We ran rVV10 on monoclinic V<sub>2</sub>S<sub>5</sub> (P2<sub>1</sub>/m) and found that its atomic volume is 20.8 Å^3/atom. We ran MACE-MPA-0 (machine-learned potential) on Sc2Rh3Ge (R-3m) (remark: without LO-TO splitting) and found that its top zone-centre optical mode is 283 1/cm. When trigonal MgSiN<sub>2</sub> (P3m1) is calculated with DFT (r2SCAN), the bulk modulus B is 166 GPa. Measurements on MgSiN2 (Pna21) find a bulk modulus of 184 GPa (powder). We ran optB88-vdW on rhombohedral W<sub>3</sub>Mo<sub>3</sub>SnGe (R3) and found that its density of states N(E) averaged over approximately E<sub>F</sub> ± 0.2 eV is 0.496 states/eV per atom.